First-principles data

Al2InGa3Sb6 (P31m)
functional: MACE-MPA-0 (machine-learned potential)
heat of formation: -0.16 eV/atom

GeSb2SeTe3 (R3m)
functional: rev-vdW-DF2
V/N: 29.9 Å3/atom

PbGe(110) (F-43m), 11.4 Å film
functional: DFT (PBE)
WF: 4.30 eV

InAlO3 (P63/mmc)
functional: HSE06@PBE
calculated bandgap energy: 4.05 eV

Pb2CGe (R3m), (11-20) surface, 8.2 Å film
functional: DFT (PBE)
average nearest-neighbor distance: 2.262 Å
slab thickness d between the centres of the outermost atoms: 6.285 Å
min. internuclear distance: 1.947 Å

CaMnBi2 (P4/nmm)
functional: r2SCAN meta-GGA
remark: not the ground state
electronic DOS in a window of about ±0.2 eV centered on the Fermi energy: 0.573 states/eV per atom
spin polarization near the Fermi level: -29.94 %
maximum local spin moment: 4.032 Bohr magnetons
measured: ordered moment 3.68 μB (single crystal, for Mn, 50 K, single-crystal neutron diffraction)

ZrSeTe (R3m)
functional: PBE+D3(BJ)
heat of formation: -0.98 eV/atom

Cd2SSe(100) (P4/nmm), 10.0 Å film
functional: DFT (PBEsol)
surface energy γ: 0.63 J/m^2

β-aluminium fluoride
functional: DFT (PBE)
heat of formation: -3.52 eV/atom
measured: AlF3 (α, R-3c): formation enthalpy -1511.1 kJ/mol, or -3.9154 eV/atom (298 K)

CaLi2 (I4/mmm)
functional: MACE-MPA-0 (machine-learned potential)
heat of formation: 0.01 eV/atom
measured: CaLi2 (P63/mmc): formation enthalpy -8.701 kJ/mol (solution calorimetry in liquid Sn)

TaWMo3(010) (Cm), 8.9 Å film
functional: r2SCAN meta-GGA
electronic DOS in a window of about ±0.2 eV centered on the Fermi energy: 0.724 states/eV per atom

aluminum antimonide(110), 4.4 Å film
functional: HSE06@PBE
calculated bandgap energy: 2.01 eV
measured: bulk AlSb (zincblende, F-43m): band gap 1.6 eV (0 K)

AlNbO4 (Pnc2)
functional: r2SCAN meta-GGA
remark: doubtful: it includes the strain energy of another functional's geometry
heat of formation: -3.05 eV/atom

In2AlP3 (P3m1), (11-20) surface, 4.1 Å film
functional: DFT (PBE)
average nearest-neighbor distance: 2.413 Å
slab thickness d between the centres of the outermost atoms: 2.681 Å
min. internuclear distance: 2.310 Å

Ga4TeSe3 (P2/m), sheet, 1 layer
functional: HSE06@PBE
calculated bandgap energy: 2.41 eV

Ti5Nb (P6/mmm), neutral Nb antisite on the Ti site (NbTi) (14-fold site), 36-atom cell
functional: r2SCAN meta-GGA
mean radial shift ⟨Δr⟩ of the defect's first neighbours (negative if inward): 0.005 Å
maximum host-atom displacement: 0.006 Å